| Compound | Space group | Case | Functional | Remark | Result | experiment |
|---|---|---|---|---|---|---|
| Br3 Cu2 Tl1 | Cmcm, #63 | on the lattice of CsCu2Br3 | AM05 | - | hole mass (harmonic mean over directions) 2.429 m_e | - |
| α-Li3AlH6 | - | +1% uniaxial strain along [0001] | DFT-PBEsol | - | hole mass (harmonic mean over directions) 0.963 m_e; energy relative to the unstrained cell 0.085 meV/atom; uniaxial stress, positive in tension 0.525 GPa | - |
| LaYSc2O6 | P-3m1 | +3% biaxial strain in the (10-10) plane | DFT (LDA) | - | hole mass (harmonic mean over directions) 1.496 m_e | - |
| B2 S2 Te1 | I41md, #109 | at 1.5 GPa | mBJ | - | hole mass (harmonic mean over directions) 0.934 m_e | - |
| cubic double perovskite Sr2GaSbO6 | - | +2% biaxial strain in the (110) plane | DFT-PBEsol | doubtful | hole mass (harmonic mean over directions) 0.980 m_e | - |
| Ba3 O9 Sn2 Zr1 | Cmmm, #65 | - | DFT-PBEsol | doubtful | hole mass (harmonic mean over directions) 1.110 m_e | - |
| Al1 Ga1 In2 O6 | R3, #146 | - | revPBE | - | hole mass (harmonic mean over directions) 1.727 m_e | - |
| Mg3 S3 Se1 Zn1 | Pm, #6 | - | DFT-PBEsol | - | hole mass (harmonic mean over directions) 0.506 m_e | - |
| H2 O1 | P42nm, #102 | +3.6% uniaxial strain along [001], other dimensions held | r²SCAN+D3(BJ) | - | hole mass (harmonic mean over directions) 2.401 m_e; energy relative to the unstrained cell 0.225 meV/atom; uniaxial stress, positive in tension 1.389 GPa | - |
| zinc-blende SiSn | - | - | RPBE | doubtful: the gap is so narrow that the bands may be inverted | hole mass (harmonic mean over directions) 0.048 m_e | - |
| Al2 N4 Nb1 O2 Ta1 | P1, #1 | -0.8% uniaxial strain along [100] | DFT-PBE | - | hole mass (harmonic mean over directions) 2.288 m_e; energy relative to the unstrained cell 0.419 meV/atom; uniaxial stress, positive in tension -0.969 GPa | - |
| Mo1 Te4 W1 | P-6m2, #187 | +3% biaxial strain in the (0001) plane | GLLB-SC | - | hole mass (harmonic mean over directions) 1.191 m_e | - |
| O5 Ta2 | Cm, #8 | +4.5% shear strain between [100] and [010] | DFT (LDA) | doubtful: the differences between the cells may be largely numerical noise or rounding | hole mass (harmonic mean over directions) 2.241 m_e | - |
| Ca1 Cd2 Cl8 Mg1 | P2/m, #10 | +1.12% shear strain between [010] and [100] | optB88-vdW | doubtful | hole mass (harmonic mean over directions) 1.367 m_e | - |
| SnSi3O8 | P2/m | +1.6% biaxial strain in the (001) plane | DFT-PBEsol | - | hole mass (harmonic mean over directions) 1.308 m_e; energy relative to the unstrained cell 5.670 meV/atom; mean in-plane stress, positive in tension 6.702 GPa | - |
| Cd1 Hg2 S8 Zn5 | Pm, #6 | - | GLLB-SC | - | hole mass (harmonic mean over directions) 0.458 m_e | - |
| tetragonal MgH2 | - | - | DFT-r2SCAN | - | hole mass (harmonic mean over directions) 1.058 m_e | - |
| ScAlN2 | P3m1 | at 5 GPa | DFT-PBEsol | - | hole mass (harmonic mean over directions) 2.112 m_e | - |
| N2 Rb1 Sc1 Zn1 | P-4m2, #115 | - | DFT-r2SCAN | doubtful | hole mass (harmonic mean over directions) 1.554 m_e | - |
| PbSiF6 | R-3 | +1% biaxial strain in the (10-10) plane, other dimensions held | DFT (LDA) | doubtful | hole mass (harmonic mean over directions) 4.899 m_e | - |
| Ge1 O8 Si2 Ti1 | P3m1, #156 | - | DFT-PBEsol | doubtful | hole mass (harmonic mean over directions) 1.904 m_e | - |
| hexagonal Gd2O3 | P-3m1, #164 | -1% uniaxial strain along [11-20] | DFT-PBEsol | - | hole mass (harmonic mean over directions) 1.017 m_e; largest spin moment on one atom 6.778 μB; energy relative to the unstrained cell 0.411 meV/atom; uniaxial stress, positive in tension -0.888 GPa | - |
| Mg2 Nb1 O6 Sc1 | P4/mmm, #123 | - | GLLB-SC | doubtful | hole mass (harmonic mean over directions) 1.733 m_e | - |
| TaVO5 | P21/m | -3% uniaxial strain along [100], other dimensions held | DFT-PBEsol | - | hole mass (harmonic mean over directions) 2.146 m_e; energy relative to the unstrained cell 15.63 meV/atom; uniaxial stress, positive in tension -14.02 GPa | - |
| anatase HfO2 | - | - | DFT-r2SCAN | doubtful | hole mass (harmonic mean over directions) 1.086 m_e | - |
| Al1 In1 O3 | C2/m, #12 | +3% uniaxial strain along [001] | DFT-PBEsol | doubtful | hole mass (harmonic mean over directions) 3.422 m_e | - |
| zinc-blende AlP | F-43m | +2.25% shear strain between [110] and [001] | PW91 | - | hole mass (harmonic mean over directions) 0.366 m_e; energy relative to the unstrained cell 2.017 meV/atom; shear stress 1.377 GPa | - |
| cubic CsPbBr3 | Pm-3m | +1.2% uniaxial strain along [110] | rSCAN | - | hole mass (harmonic mean over directions) 0.197 m_e | unstrained CsPbBr3 (Pnma): hole mass 0.26 m_e (angle-resolved photoelectron spectroscopy) |
| La1 Lu2 O6 Y1 | Pm, #6 | +2% uniaxial strain along [100] | revPBE | - | hole mass (harmonic mean over directions) 1.089 m_e | - |
| O8 Si1 Sn2 Ti1 | P3m1, #156 | at 4 GPa | PBE+U | - | hole mass (harmonic mean over directions) 3.040 m_e | - |
| Fe2 O6 Pb1 Ti1 | R3, #146 | on the lattice of PbFe2SnO6 | DFT-PBE | - | hole mass (harmonic mean over directions) 1.781 m_e; largest spin moment on one atom 3.767 μB | - |
| O6 Pb1 Sn2 Sr1 | I-42m, #121 | - | DFT-PBE | - | hole mass (harmonic mean over directions) 1.529 m_e | - |